DFT results

r²SCAN run on Ti2RuO [Pmm2, orthorhombic] (remark: the magnetic order is undecided) finished: magnetic moment per atom = 0.00 Bohr magnetons per atom
r²SCAN run on Ba4Mo2ReO12 [R-3m] finished: bulk modulus = 121 GPa
r²SCAN run on HfZr3O8 [P-1], (1-12) surface finished: surface energy = 1.38 J m-2
r²SCAN run on MnCo [P4/nmm] finished: G = 86 GPa, elastic modulus = 212 GPa
r2SCAN+rVV10 run on In4As2Se3 [P1, triclinic] finished: calculated band gap = 0.77 eV
r²SCAN run on NiFe2O4 [Imma], (120) surface finished: ionization potential (IP) = 5.11 eV
r²SCAN run on FeNi3Sn4 [P-3m1, trigonal] finished: calculated band gap = 0.00 eV
r²SCAN run on TaNb4Fe4Ge4 [I4/m, tetragonal], (231) face finished: vacuum work function = 4.42 eV
r2SCAN+rVV10 run on BeAl2TeSe3 [P1] finished: enthalpy of formation = -0.85 eV per atom
r2SCAN+U+rVV10 run on CuCoO(AsO4) [P-1, triclinic] finished: magnetic moment per atom = 0.25 Bohr magnetons per atom
r2SCAN+rVV10 run on Cs4CuGaTe4 [I222, orthorhombic] finished: calculated density = 4.70 g/cm³, energy above the convex hull of competing phases = 21 meV per atom, cohesive energy (E_coh) = 3.00 eV per atom
r²SCAN run on Rh5AuC4 [P-3m1, trigonal] finished: calculated density = 10.80 g/cm³, energy above the convex hull of competing phases = 584 meV per atom, cohesive energy (E_coh) = 5.52 eV per atom, DOS at the Fermi level = 0.59 per eV per atom
r²SCAN run on ThVO4 [Cmc21, orthorhombic], (010) face finished: surface energy = 0.71 J m-2
r2SCAN+rVV10 run on molybdenum(V) sulfide [P1, triclinic] finished: calculated density = 4.25 g/cm³, energy above the convex hull of competing phases = 10 meV per atom, cohesive energy (E_coh) = 4.75 eV per atom
r2SCAN+U run on La2Mo2O7 [I41/a, tetragonal] (remark: not an altermagnet) finished: spin polarisation of the current along its most favourable direction = 0.00 %, largest altermagnetic splitting between spin-up and spin-down bands = 0.00 eV, mean altermagnetic band splitting = 0.000 eV
r2SCAN+D4 run on Si(CN)F3 [R3m, rhombohedral] finished: magnetic moment per atom = 0.00 Bohr magnetons per atom
r²SCAN run on Co3Ga [P4/mmm, tetragonal] finished: calculated density = 8.89 g/cm³, energy above the convex hull of competing phases = 43 meV per atom, cohesive energy (E_coh) = 4.32 eV per atom, DOS at the Fermi level = 0.72 per eV per atom
r²SCAN run on Nb7B2 [Pmc21, orthorhombic] finished: atomic volume = 15.1 Å³/atom
r2SCAN+U run on CaTi2O4 [Pnma] finished: enthalpy of formation = -3.27 eV per atom
HSE06 run on Rb3Cr2Se4 [C2/c, monoclinic] finished: calculated lowest direct bandgap = 0.76 eV
r2SCAN+rVV10 run on Mg2Sc2Se5 [C2/m, monoclinic] finished: calculated density = 4.42 g/cm³, energy above the convex hull of competing phases = 9 meV per atom, cohesive energy (E_coh) = 4.58 eV per atom
r²SCAN run on SrPtSe2 [P21/c] finished: atomic volume = 26.0 Å³/atom
r2SCAN+U+rVV10 run on LiBa3RuMoO9 [P-3m1, trigonal] finished: atomic volume = 13.7 Å³/atom
r²SCAN run on Ba2CuN2 [I4/mmm, tetragonal] (remark: the magnetic order is undecided) finished: magnetic moment per atom = 0.20 Bohr magnetons per atom
r2SCAN+rVV10 run on Tc2OBr2Cl4 [C2/m], (100) surface finished: surface energy = 0.13 J m-2
r²SCAN run on Ti4O3N2 [Pmmm, orthorhombic] finished: atomic volume = 10.0 Å³/atom
r²SCAN run on Sr2V5O9 [P4/mmm, tetragonal] (remark: the magnetic order is undecided) finished: magnetic moment per atom = 0.01 Bohr magnetons per atom
r²SCAN run on MgRu2O5 [Pmn21] finished: calculated density = 6.20 g/cm³, energy above the convex hull of competing phases = 36 meV per atom, cohesive energy (E_coh) = 5.17 eV per atom, DOS at the Fermi level = 0.29 per eV per atom
r²SCAN run on TaW2N5 [Pca21, orthorhombic] finished: calculated density = 12.16 g/cm³, energy above the convex hull of competing phases = 24 meV per atom, cohesive energy (E_coh) = 6.73 eV per atom
HSE06 run on LiSi2N3 [P61, hexagonal] finished: calculated band gap = 5.67 eV [lab value: LiSi2N3 (Cmc21): optical gap = 6.4 eV (the energy of exciton creation, at an unstated temperature, by diffuse reflectance)]
r2SCAN+U run on MgVO2 [C2/m, monoclinic] finished: G = 120 GPa, elastic modulus = 293 GPa
r2SCAN+rVV10 run on mercuric iodide [P-3m1, trigonal] finished: atomic volume = 36.2 Å³/atom [lab value: HgI2 (P42/nmc): volume = 39.46 Å³/atom (diffraction)]